First-principles data

| Formula | Space group | System | Method | Remark | net spin moment [μ_B/atom] | lab value |
|---|---|---|---|---|---|---|
| CaMnSe2O8 | C2/m | on the lattice of CaMnS2O8 | r2SCAN0 | - | 0.42 | - |
| NdRuSi3 | I4mm | - | PBEsol+SOC | - | 0.64 | - |
| ReFeCo | P3m1 | - | WC | - | 0.98 | - |
| BaNdN | P4/nmm | - | MS-B86bl | - | 1.04 | - |
| CoB | P63/mmc | on the lattice of IrB | DFT (LDA) | doubtful | 0.00 | - |
| CsRb3Fe2O4 | Amm2 | - | DFT-PBEsol | - | 0.80 | - |
| Sr2ScRuO6 | Fm-3m | - | DFT (LDA) | not the ground state | 0.14 | - |
| MnRuPtAl | F-43m | - | mBEEF | - | 1.02 | - |
| rhombohedral ErOF | - | - | DFT (r2SCAN) | - | 1.00 | - |
| VNb2Pt | P42/mmc | - | DFT-PBEsol | - | 0.07 | - |
| Ti3ReAu2 | P4/mmm | - | DFT-PBEsol | - | 0.14 | - |
| Cd2Fe3Si | R-3m | +1.6% biaxial strain in the (0001) plane | mBEEF | - | 1.25 | - |
| cubic antiperovskite Mn3InN | - | - | DFT (r2SCAN) | - | 2.09 | saturation moment per atom = 0.618 μB (perovskite, ferromagnetic, per Mn atom) |
| CaEr2S3 | P-3m1 | - | TASK | - | 0.85 | - |
| NbNi2 | P6/mmm | on the lattice of MoNi2 | DFT (LDA) | - | 0.00 | - |
| TiCo5 | Cmmm | on the lattice of TiIr5 | LDA (VWN) | doubtful | 1.09 | - |
| Ca2AlCoO5 | P1 | - | v2-sregTM | not the ground state | 0.33 | - |
| CrFeCoSi | F-43m | - | SCAN | - | 0.75 | CrFeCoSi (alloy, Fm-3m): saturation moment per atom = 0.705 μB (saturation magnetization) |
| Eu2CuZn | R3m | - | rVV10+SOC | - | 3.63 | - |
| Cs2MoOI5 | I4mm | - | PBEsol+U | not the ground state | 0.11 | - |
| 1T-VSe2 | - | - | DFT-PBEsol | - | 0.24 | - |
| FeIr2Rh | I-4m2 | - | HISS | - | 1.01 | - |
| FeAuF6 | R-3 | +0.8% biaxial strain in the (10-10) plane | N12-SX | - | 0.38 | - |
| Fe7Ga | Fm-3m | - | DFT (r2SCAN) | - | 2.36 | - |
| Mn3AgN | P-4m2 | - | hybrid DFT (HSE06) | - | 0.00 | - |
| Hf2TiAu9 | P-3m1 | - | DFT-PBEsol | - | 0.15 | - |
| wolframite-type NiMoO4 | P2/c | -2% biaxial strain in the (010) plane | hybrid DFT (HSE06) | not the ground state | 0.33 | - |
| Heusler MnCo2Sb | - | - | hybrid DFT (HSE06) | - | 1.52 | - |
| YCrF6 | R-3 | - | r2SCAN+rVV10 | - | 0.38 | - |
| InMnVF6 | P312 | - | DFT-PBEsol | - | 0.78 | - |
| Fe2Co3Mn | P4mm | - | BLYP | - | 1.92 | - |
| Sc2TiGaO | P4/mmm | - | DFT (r2SCAN) | - | 0.22 | - |